Compound; Space group; System; Method; Remark; Result; experiment
GaGeIr₂La; P4/nmm, #129; (100) face, 12.6-Å-thick slab; HSE06; -; work function 3.71 eV; -
Au₃Pd₁₂Sb; P4/mmm, #123; Au-site Pt (site 1 of 2), 1 in every 6 substituted; vdW-DF2; -; density of states within about 0.4 eV of the Fermi level 1.151 states/eV per atom; -
Pd₄Si₂Sr; P4₂/mnm, #136; (001) face, 5.6-Å-thick slab; r2SCAN+SOC; -; density of states within about 0.2 eV of the Fermi level 0.371 states/eV per atom; -
O₆TiZr₂; P4₂/mnm, #136; (100) face, 9.5-Å-thick slab; HISS+SOC; -; ionization potential 9.29 eV; -
CeZnPO; R-3m; neutral P vacancy, 32-atom cell; PBEsol; -; "mean outward shift of the defect site's first shell of neighbours -0.196 Å; largest shift of a host atom 0.238 Å"; -
ordered Ga₀.₇₅Al₀.₂₅As; P3m1, #156; As-site Si (site 1 of 4), 1 in every 16 substituted; r2SCAN; -; substitution energy 1.58 eV; -
NbV2Mo3Si2; C2; -; PBEsol; -; theoretical band gap 0.00 eV; -
Al₂GaN₂P; P3m1, #156; (112̄0) face, 5.0-Å-thick slab; r2SCAN; -; theoretical smallest direct gap 1.370 eV; -
W2Si; Fddd; Ga substituting for Si, 1 in 12; r2SCAN+SOC; -; density of states within about 0.4 eV of the Fermi level 0.476 states/eV per atom; -
AsCo₅Cr; P4/mmm, #123; neutral Cr vacancy, supercell of 28 atoms; PBEsol+DMFT; -; "largest lasting moment of a d shell in the paramagnet 0.518 μB; largest instantaneous moment of a d shell 2.050 μB"; -
B₂Ir₃Lu; P6/mmm, #191; -; r2SCAN+SOC; -; density of states within about 0.4 eV of the Fermi level 0.309 states/eV per atom; -
AlRh₅; P4/mmm, #123; (110) face, 7.7-Å-thick slab; r2SCAN; -; surface energy 2.41 J/m²; -
Bi₂CuTi₄; C2/c, #15; neutral antisite Ti on the Bi sublattice, 28-atom cell, μi = μi(pure element); PET-OMAD-S (machine-learned potential); -; formation energy 1.53 eV; -
GeMnSc; I4/mmm, #139; (001) face, 20.1-Å-thick slab; HSE06; doubtful: the cells may be in different spin or electronic states, so their differences needn't come from the stated change; net magnetic moment 1.13 μB per atom; -
Y4Ag3Ga; R-3m; -; r2SCAN; -; density of states within about 0.4 eV of the Fermi level 0.711 states/eV per atom; -
Y8BiTe4Se3; R-3m; Br substituting for Se, 1 in 6; r2SCAN; -; substitution energy 1.78 eV; -
NZr₃; R3̄c, #167; -; PBEsol; -; bulk modulus 142 GPa; -
P₂W; C2/m, #12; (010) face, 6.3-Å-thick slab; SOGGA; -; theoretical band gap 0.00 eV; bulk P2W (Cmc21): band gap = 0 eV (a metal, no gap)
Ba₄BiOSb; I4mm, #107; (100) face, 5.2-Å-thick slab; PBEsol; -; ionization potential 2.29 eV; -
Fe₂PdPtSb₄Ti₄; I4̄, #82; -; r2SCAN; -; energy of mixing from Ti2FePtSb2 and Ti2FePdSb2 in the I-42d structure 0.302 meV/atom; -
Cl₃KMn; P2₁/m, #11; neutral F interstitial defect, 30-atom cell, μi = μi(pure element); r2SCAN; not the ground state; formation energy -2.50 eV; -
AlCaPt; P4/nmm, #129; (100) face, 8.4-Å-thick slab; PBEsol; -; surface energy 1.11 J/m²; -
Bi₂O₂Se; I4/mmm, #139; Bi-site Zn, 1 in every 10 substituted; r2SCAN+D4; -; substitution energy 0.94 eV; -
CdSn₂Te₃; I4/mmm, #139; neutral Sn vacancy, 30-atom cell, μi = μi(pure element); PBEsol; -; formation energy 0.57 eV; -